formula, space group, case, experiment, functional, result
ordered AlSb0.5As0.5, Cmmm, "(1,1) superlattice", -, EV93, theoretical band-gap energy 1.3 eV
AuRhTa, I4mm, -, -, r2SCAN meta-GGA, unit cell dimension a 3.367 Å; c lattice constant 8.648 Å; mass density 16.29 g/cm³; mean nearest-neighbour distance 2.710 Å; mean nearest-neighbour (NN) distance of gold for a coordination number of 10 2.827 Å
Ru2CaSiGe, I4mm, -, -, RPA@r²SCAN, E_f -0.6 eV per atom
Na2SiO3, Cmc21, -, "formation enthalpy -1554.9 kJ/mol, or -2.6859 eV/atom (298 K)", DFT-LDA, E_f -2.7 eV per atom
LaCuHgAu, Amm2, 1 + 1 superlattice, -, vdW-DF3-opt2, electronic density of states near the Fermi level (within about 0.4 eV) 0.560 states/eV per atom
Ni2MnTa, I4/mmm, -, -, r2SCAN meta-GGA, 589 nm reflectivity 52.50 %; refractive index at 589 nm 4.051; k (589 nm) 2.933; refractive index at 193 nm 1.029
Ga2ZnCo4Fe, P4/mmm, -, -, DFT-LDA, electronic density of states near the Fermi level (within about 0.4 eV) 0.658 states/eV per atom; electron spin polarization in an energy window around EF -7.87 %; G_Hill 95.29 GPa; Young's modulus (Voigt–Reuss–Hill average) 250.9 GPa; elastic modulus C11 393.4 GPa; elastic modulus C12 100.1 GPa
SnZnHf4, P4/nmm, "(2,2) superlattice", -, HSEsol, theoretical band-gap energy 0.0 eV
Ni2Cu, P-3m1, -, -, r2SCAN meta-GGA, magnetic moment per atom 0.4 Bohr magnetons per atom
Pt2Si, I4/mmm, -, volume 15.49 Å³/atom (diffraction), AM05, average volume per atom 15 Å³ per atom
Co6Nb4SiGe, P-6m2, "(2,2) superlattice", -, r2SCAN meta-GGA, electronic density of states near the Fermi level (within about 0.4 eV) 1.065 states/eV per atom
ordered Ta0.5Nb0.5S2, P-6m2, "(3,3) superlattice", -, rVV10, electronic density of states near the Fermi level (within about 0.4 eV) 0.695 states/eV per atom